Q: What does PBE+D3(BJ) give for GaAl2B3N6 [Amm2]?
A: The a-axis lattice constant is 6.276 Å, the b is 2.895 Å, the lattice constant c is 15.03 Å, the density is 2.921 g/cm3, the mean distance to the closest neighbouring atom is 1.666 Å and the d$_{min}$(B–first shell) is 1.666 Å.

Q: What does non-SCC DFTB (tight binding) give for SiO2 [I41/amd]?
A: The volume per atom is 8 A^3/atom.
When SiO2 (P3121) is measured, the volume is 12.62 Å³/atom (diffraction).

Q: What does DFT (LDA) give for Ba$_3$O$_9$Ti$_2$Zr [P4/mmm, No. 123]?
A: The computed band gap E$_g$ is 1.7 eV.

Task: estimate the PBE+D3(BJ) result for MoW3Te8 [Pm] (-3.6% uniaxial strain along [100]) (remark: doubtful: the cells may differ in a second way, such as a distortion that only some of them made, so their differences needn't come from the stated change).
Answer: a-axis lattice constant 6.077 Å, b 3.510 Å, lattice constant c 13.73 Å, density 9.486 g/cm3, mean distance to the closest neighbouring atom 2.734 Å and longest Te–neighbour distance in the first coordination sphere 2.798 Å

Q: What does DFT-PBEsol give for TiAl3N4 [Pm]?
A: The magnetization M is 0.1 μ_B/atom.

Q: What does DFT-PBEsol give for CoFePt [Imm2, No. 44] (+2% axial strain along [010] at fixed cross-section)?
A: The density of states within about 0.2 eV of the Fermi energy is 1.131 states/eV per atom, the Fermi velocity averaged over the Fermi surface is 2.742 10⁵ m/s, the spin polarisation near the Fermi level is -66.25 %, the largest atomic spin magnetic moment is 2.729 μ_B, the total energy per atom referenced to zero strain is 4.126 meV/atom and the uniaxial tensile stress (negative in compression) is 5.318 GPa.

Q: What does GW (G₀W₀@PBE) give for ScGaN2 [R-3m] (-0.5% biaxial strain in the (10-10) plane)?
A: The computed band gap E$_g$ is 2.6 eV.

Q: What does DFT-PBE give for As$_3$Cs$_5$Sr$_2$ [I4/mmm, No. 139] (biaxially strained by -0.75% in the (100) plane)?
A: The total energy per atom referenced to zero strain is 0.460 meV/atom and the mean in-plane stress σ$_∥$ (positive = tensile) is -0.203 GPa.

Task: estimate the DFT-PBE result for SrPbNd4O8 [Amm2] (+3% biaxial strain in the (010) plane).
Answer: a-axis lattice constant 11.79 Å, b 3.483 Å, lattice constant c 12.00 Å, density 6.740 g/cm3, mean distance to the closest neighbouring atom 2.372 Å and d$_{min}$(Pb–first shell) 2.361 Å

Task: estimate the DFT-PBE result for In3P2As [Imm2] (+4.5% uniaxial strain along [100]).
Answer: volume per atom 28 A^3/atom

Q: What does DFT-PBE give for HfN$_7$Ta$_2$W$_4$ [C2/m, No. 12]?
A: The ⟨d$_{NN}$⟩ (W site, 6-fold coordination) is 2.287 Å.

Task: estimate the DFT-PBE result for Au$_2$CuMn$_3$Sn$_2$ [Amm2, No. 38].
Answer: magnetization M 1.3 μ_B/atom

Task: estimate the DFT-PBEsol result for Pt$_5$SiTl [P4/mmm, No. 123] (under biaxial strain of +2.25% in the (001) plane, other dimensions fixed).
Answer: density of states within about 0.2 eV of the Fermi energy 0.526 states/eV per atom, total energy per atom referenced to zero strain 23.19 meV/atom and mean in-plane stress σ$_∥$ (positive = tensile) 9.747 GPa

Q: What does AM05 give for MgO$_4$Zn$_3$ [P3m1, No. 156]?
A: The harmonic mean of the directional hole effective masses is 0.801 m0.

Task: estimate the DFT-PBEsol result for ZrGe3Si2N8 [C2] (+3% biaxial strain in the (001) plane).
Answer: longest Zr–neighbour distance in the first coordination sphere 2.059 Å and relative change in the (001) interplanar spacing -1.754 %

Q: What does PBE+U give for EuNiGe [P21/c]?
A: The a-axis lattice constant is 6.218 Å, the b is 6.237 Å, the lattice constant c is 7.584 Å and the lattice parameter β (conventional cell) is 119.7 deg.